PbGe3 (space group P3m1)
functional: LDA
remark: doubtful: it includes the strain energy of another functional's geometry
E_f: 0.2 eV per atom

Ti₂W₅ (space group No. 12), +0.8% uniaxial deformation along [010]
functional: PBEsol
electronic DOS in a window of about ±0.2 eV centered on the Fermi energy: 0.789 states/eV per atom
elastic strain energy: 0.875 meV atom⁻¹
axial stress under uniaxial loading (tensile positive): 2.429 GPa

NbPtS₂Se₂ (space group No. 6), under an applied pressure of 3 GPa
functional: rev-vdW-DF2
volume per atom: 19 Å^3/atom

Na₅Co₂S₄Br (space group No. 107)
functional: r2SCAN
calculated band gap: 1.5 eV

V₂W₂Mo₃ (space group No. 12), (001) biaxial strain, ε = -1.5%
functional: r2SCAN
lattice parameter a: 9.192 angstrom
cell parameter along the b axis: 4.344 angstrom
length of lattice vector c: 5.224 angstrom
ρ: 12.12 g/cc
mean nearest-neighbor separation: 2.637 angstrom
minimum first-shell distance around W: 2.633 angstrom

ordered Fe₂Ga₀.₅Al₂.₅ (space group No. 123), ferromagnetic configuration
functional: PBEsol
bulk modulus B: 148 GPa

La₃Pd₄Ag₄ (space group No. 71)
functional: HSE06
volume per atom: 22 Å^3/atom

Al₄BN₄P (space group No. 160), under an applied pressure of 1 GPa
functional: PBEsol
volume per atom: 11 Å^3/atom

Mg₂NiO₄ (space group No. 65)
functional: RPA@r²SCAN
E_f: -2.1 eV per atom

In2Al5P3As4 (space group R3m), at 3 GPa
functional: GFN1-xTB (tight binding)
volume per atom: 22 Å^3/atom

Sc₅SiSeS₃ (space group No. 8), (010) biaxial strain, ε = -3.6%
functional: r2SCAN
remark: doubtful
elastic strain energy: 40.72 meV atom⁻¹

ordered Mg₀.₈Zn₀.₂S (space group No. 160)
functional: PET-OMAD-S (machine-learned potential)
bulk modulus B: 59 GPa

MgScS₂ (space group No. 166)
functional: PBEsol
electronic DOS in a window of about ±0.2 eV centered on the Fermi energy: 0.416 states/eV per atom
Fermi-surface average of v_F: 4.682 10⁵ m/s
arithmetic mean of the Voigt and Reuss shear moduli: 57.34 GPa
polycrystalline Young's modulus (Hill): 142.1 GPa
single-crystal elastic constant C11: 165.4 GPa
single-crystal elastic constant C12: 48.69 GPa

Li₂CdSiTe₄ (space group No. 121), -2.25% uniaxial deformation along [001]
functional: PBEsol
calculated minimum direct band gap: 1.206 eV

Mn₂Ga₅ (space group No. 127), (110) biaxial strain, ε = +2.4%
functional: PBEsol
volume per atom: 15 Å^3/atom
experimental value: unstrained Mn2Ga5 (P4/mbm): volume 15.19 Å³/atom (293 K, diffraction)

Cr₆GaGe (space group No. 200), (001) biaxial strain, ε = +2.4%
functional: PBEsol
volume per atom: 12 Å^3/atom